Crystal	Symmetry	Case	Method	Remark	Result	experimental value
CoNiSi4	R-3m, rhombohedral	(11-20) facet, t_film = 7.5 Å	LDA	-	electronic density of states near the Fermi level (within about 0.2 eV) 0.381 states/eV per atom	-
TiVS4	P2/m, monoclinic	isolated sheet, 1L	LDA	-	electronic density of states near the Fermi level (within about 0.2 eV) 0.599 states/eV per atom	-
Si2CGe	Cm, monoclinic	(0 1 0) facet, t_film = 5.2 Å	PBEsol	-	electronic density of states near the Fermi level (within about 0.2 eV) 0.206 states/eV per atom	-
delta′-NbN	-	-	r2SCAN+rVV10	-	electronic density of states near the Fermi level (within about 0.2 eV) 0.180 states/eV per atom; mean Fermi velocity ⟨vF⟩ 4.571 10⁵ m/s	-
Pt2CuZn	Fm-3m, cubic	(1 1 0) facet, t_film = 8.5 Å	PBEsol	doubtful	electronic density of states near the Fermi level (within about 0.2 eV) 0.398 states/eV per atom	-
NbH	I4/mmm, tetragonal	(0 0 1) facet, t_film = 11.8 Å	LDA	-	electronic density of states near the Fermi level (within about 0.2 eV) 0.860 states/eV per atom	-
Ga3AsSb2	P3m1	-	PBE+D3	doubtful	electronic density of states near the Fermi level (within about 0.2 eV) 0.031 states/eV per atom	-
WVO4	Cmmm, orthorhombic	(1 0 0) facet, t_film = 9.9 Å	r2SCAN	not the ground state	electronic density of states near the Fermi level (within about 0.2 eV) 0.318 states/eV per atom; DOS spin polarization near EF 65.12 %; largest on-site spin moment 1.563 Bohr magnetons	-
SrCu2O3	Pmmn, orthorhombic	(1 0 0) facet, t_film = 9.9 Å	PBE+D3(BJ)	-	electronic density of states near the Fermi level (within about 0.2 eV) 0.621 states/eV per atom	-
CrSi	P213	-	LDA	-	electronic density of states near the Fermi level (within about 0.2 eV) 1.094 states/eV per atom; largest on-site spin moment 0.000 Bohr magnetons	-
Hf2CO	R-3m, rhombohedral	(10-10) facet, t_film = 5.6 Å	PBEsol	-	electronic density of states near the Fermi level (within about 0.2 eV) 0.474 states/eV per atom	-
CoCu	P-6m2, hexagonal	(11-20) facet, t_film = 6.1 Å	PBE	-	electronic density of states near the Fermi level (within about 0.2 eV) 1.034 states/eV per atom; largest on-site spin moment 1.827 Bohr magnetons	-
MnAs	Pnma, orthorhombic	-	AM05	-	electronic density of states near the Fermi level (within about 0.2 eV) 0.551 states/eV per atom; DOS spin polarization near EF -37.37 %; largest on-site spin moment 1.655 Bohr magnetons	MnAs (P63/mmc): ordered moment 3.3 μB (for Mn, 4 K, neutron diffraction)
NbSe2	R-3m, rhombohedral	isolated sheet, 2 ML	LDA	-	electronic density of states near the Fermi level (within about 0.2 eV) 0.589 states/eV per atom	-
HfCoNiSi2	I-4m2, tetragonal	(1 0 0) facet, t_film = 7.5 Å	RPBE	-	electronic density of states near the Fermi level (within about 0.2 eV) 0.746 states/eV per atom	-
rock-salt NiO	-	(0 0 1) facet, t_film = 6.1 Å	PBEsol	not the ground state	electronic density of states near the Fermi level (within about 0.2 eV) 0.846 states/eV per atom	-
L10 NiCu	P4/mmm, tetragonal	(1 1 0) facet, t_film = 5.2 Å	PBEsol	-	electronic density of states near the Fermi level (within about 0.2 eV) 1.743 states/eV per atom	-
AuAgAl	R3m	(11-20) surface, 7.4 Å film	PBEsol	-	electronic density of states near the Fermi level (within about 0.2 eV) 0.308 states/eV per atom	-
orthorhombic NiGe	-	(0 0 1) facet, t_film = 11.7 Å	PBE	-	electronic density of states near the Fermi level (within about 0.2 eV) 0.481 states/eV per atom	-
PtPdGeSi	Pmn21, orthorhombic	(1 0 0) facet, t_film = 3.6 Å	PBEsol	-	electronic density of states near the Fermi level (within about 0.2 eV) 0.567 states/eV per atom	-
CoNiGeSi	Pmn21, orthorhombic	(0 1 0) facet, t_film = 10.6 Å	r2SCAN	-	electronic density of states near the Fermi level (within about 0.2 eV) 0.724 states/eV per atom	-
B2 HfCo	-	(1 1 0) facet, t_film = 13.2 Å	rev-vdW-DF2	not the ground state	electronic density of states near the Fermi level (within about 0.2 eV) 0.838 states/eV per atom; DOS spin polarization near EF 2.71 %; largest on-site spin moment 0.583 Bohr magnetons	-
Be2Mn	P63/mmc, hexagonal	(10-10) facet, t_film = 7.1 Å	PBE	doubtful	electronic density of states near the Fermi level (within about 0.2 eV) 0.791 states/eV per atom	-
BaSi2	-	(11-20) slab, about 10 Å thick, with strontium in place of the outermost barium	PBE	-	electronic density of states near the Fermi level (within about 0.2 eV) 0.326 states/eV per atom	-